Simulation summary

TiFeIrAl (F-43m) / PET-OMat-S (machine-learned potential) / bulk modulus: 204 GPa
orthorhombic Ti3GeN (Cmcm) / DFT-PBEsol / calculated band gap: 0.00 eV
TaNbS4 (R3m), 1 + 1 superlattice / r2SCAN+D3(BJ) / formation energy: -1.27 eV per atom
rhombohedral FeCoRuGe (R-3m), superlattice with a 2 + 2 repeat / DFT-r2SCAN / net magnetic moment: 1.25 μB per atom [experiment: FeCoRuGe (F-43m): saturation moment per atom = 1.25 μB (5 K, isothermal magnetisation)]
tetragonal TaNbCo6 (P4/mmm), superlattice with a 1 + 1 repeat / DFT (LDA) (remark: doubtful: it includes the strain energy of another functional's geometry) / formation energy: -0.29 eV per atom
monoclinic AgGa3AsPSe2 (Pm), superlattice with a 2 + 2 repeat / DFT-r2SCAN / volume: 23.1 Å³ per atom
orthorhombic VSnO4 (Cmmm), superlattice with a 1 + 1 repeat / DFT-r2SCAN / density: 5.920 g/cm³ / mean distance to the nearest neighbour: 1.943 Å / lattice constant a: 6.476 Å / lattice constant b: 6.521 Å / lattice constant c: 3.104 Å / mean distance from Sn to its 6 nearest neighbours: 2.053 Å
monoclinic MnGaB (C2/m) / PET-OMat-S (machine-learned potential) / shear modulus (Hill average): 86.69 GPa / Young's modulus (Hill average): 215.3 GPa / highest zone-centre vibration of the computed cell: 911.0 cm⁻¹ / Poisson's ratio (Hill average): 0.242 / longitudinal speed of sound in a polycrystal: 6.042 km/s / transverse speed of sound in a polycrystal: 3.526 km/s